According to HSE06, wurtzite GaN has a calculated lowest direct bandgap of 3.20 eV and a calculated band-gap energy (incl. SOC) of 3.19 eV. Experiment gives it a band gap of 3.4 eV (wurtzite, optical) and a band gap of 3.45 eV (wurtzite, 298 K).

At the HSE06 level, TlSbO2 (space group I-4, No. 82) shows a calculated lowest direct bandgap of 1.98 eV.

According to HSE06, Tl3BO3 (space group P63/m, No. 176) has a calculated lowest direct bandgap of 2.28 eV.

According to HSE06, vacancy-ordered double perovskite Rb2TeCl6 has a calculated lowest direct bandgap of 3.45 eV.

According to HSE06, Ba2SiSe4 (space group P21/m, No. 11) has a calculated lowest direct bandgap of 3.26 eV.

According to r²SCAN, Ba2ScGaO5 (space group Imma) has a calculated lowest direct bandgap of 3.40 eV.

At the HSE06+D3 level, KSbO3 (space group R-3, No. 148) shows a calculated lowest direct bandgap of 5.13 eV, a calculated density of 4.67 g/cc and a formation energy with respect to competing phases of 6 meV/atom.

According to r2SCAN+rVV10, MgCd4Cl10 (space group R-3m) has a calculated lowest direct bandgap of 4.33 eV.

According to HSE06+D3, SnO2 (space group P42/nmc) has a calculated lowest direct bandgap of 3.13 eV, a calculated density of 7.54 g/cc and a formation energy with respect to competing phases of 174 meV/atom. Measurements on SnO2 (P42/mnm) find a density of 6.95 g/cm³ (298 K). Measurements on SnO2 (tetragonal, P42/mnm) find a band gap of 3.6 eV.

At the r²SCAN level, AlLiS2 (space group Pna21, No. 33) shows a calculated lowest direct bandgap of 4.89 eV.

At the r²SCAN level, InCdAgS3 (space group Cc, No. 9) shows a calculated lowest direct bandgap of 1.04 eV.

According to HSE06+D3, chalcopyrite CuGaS2 (space group I-42d) has a calculated lowest direct bandgap of 2.34 eV, a calculated density of 4.51 g/cc and a formation energy with respect to competing phases of -100 meV/atom. In experiments on it, the band gap is 2.38 eV (chalcopyrite, 298 K) and the density is 4.35 g/cm³ (gallite, calculated from X-ray cell).

According to HSE06, cubic Sn2K2O3 has a calculated lowest direct bandgap of 1.79 eV.

At the HSE06 level, RbAg2AsS4 (space group I222) shows a calculated lowest direct bandgap of 1.71 eV.

At the HSE06 level, Li2CdCl4 (space group Imma) shows a calculated lowest direct bandgap of 5.17 eV.

At the HSE06 level, SbAsO4 (space group P21/m, No. 11) shows a calculated lowest direct bandgap of 4.92 eV.

According to HSE06+D3, FrSbO3 (space group R-3, No. 148) has a calculated lowest direct bandgap of 4.53 eV and a calculated density of 6.34 g/cc.

At the HSE06 level, ThOTe (space group P4/nmm, No. 129) shows a calculated lowest direct bandgap of 0.89 eV. In experiments on ThOTe (P4/nmm), the optical gap is 1.45 eV (at an unstated temperature, by optical absorption, on a single crystal).

According to HSE06, Ta6Ba3Si4O26 (space group P-62m, No. 189) has a calculated lowest direct bandgap of 4.65 eV.

At the HSE06 level, ZrPbS3 (space group Pnma, No. 62) shows a calculated lowest direct bandgap of 2.02 eV.

According to r²SCAN, ordered Ba0.5Sr0.5SiO3 (space group P21, No. 4) has a calculated lowest direct bandgap of 5.45 eV.

At the HSE06 level, Sn3Tl2O7 (space group P-1, No. 2) shows a calculated lowest direct bandgap of 3.00 eV and a calculated band-gap energy (incl. SOC) of 2.83 eV.

According to HSE06, MoO3 (space group Ama2, No. 40) has a calculated lowest direct bandgap of 3.82 eV. In the lab, MoO3 (orthorhombic alpha-MoO3, Pnma) shows a smallest direct gap of 3.2 eV (nanostructure, diffuse reflectance spectroscopy).

At the HSE06 level, BaLiAs (space group P-6m2, No. 187) shows a calculated lowest direct bandgap of 1.22 eV.

According to HSE06, K2NiF4-type MgK2F4 has a calculated lowest direct bandgap of 8.99 eV.

At the HSE06 level, AlCa3P3 (space group Cmce, No. 64) shows a calculated lowest direct bandgap of 1.88 eV.

According to r²SCAN, Pb2LaF7 (space group Imm2) has a calculated lowest direct bandgap of 5.31 eV.

According to HSE06+D3, Zn2P2S6 (space group C2/m) has a calculated lowest direct bandgap of 3.51 eV, a calculated density of 3.38 g/cc and a formation energy with respect to competing phases of -20 meV/atom. As measured, Zn2P2S6 (C2/m) has a density of 3.18 g/cm³ (monoclinic).

At the r²SCAN level, BeZnS2 (space group I-42d, No. 122) shows a calculated lowest direct bandgap of 3.56 eV.

At the HSE06 level, YTlO3 (space group R-3, No. 148) shows a calculated lowest direct bandgap of 3.17 eV.

According to HSE06, La2ZnO3S (space group R3m) has a calculated lowest direct bandgap of 4.24 eV.

According to r2SCAN+rVV10, WOSe3 (space group C2/c, No. 15) has a calculated lowest direct bandgap of 1.56 eV.